{"compound": "D023 Al₃Hf", "space_group": "I4/mmm, no. 139", "method": "B3LYP", "volume [Å³/atom]": 17.4}
{"compound": "TiFe₂O₄", "space_group": "Imma, no. 74", "method": "PBE+U", "volume [Å³/atom]": 11.5, "lab value": "TiFe2O4 (Fd-3m): volume = 11.14 Å³/atom (diffraction)"}
{"compound": "B1 PbS", "method": "PET-OMat (a learned potential that was trained on PBE), at its own relaxed structure and not DFT's", "volume [Å³/atom]": 27.0, "lab value": "volume = 26.15 Å³/atom (diffraction)"}
{"compound": "InRbS₂", "space_group": "C2/c, no. 15", "method": "revPBE", "volume [Å³/atom]": 32.9, "lab value": "volume = 29.33 Å³/atom (diffraction)"}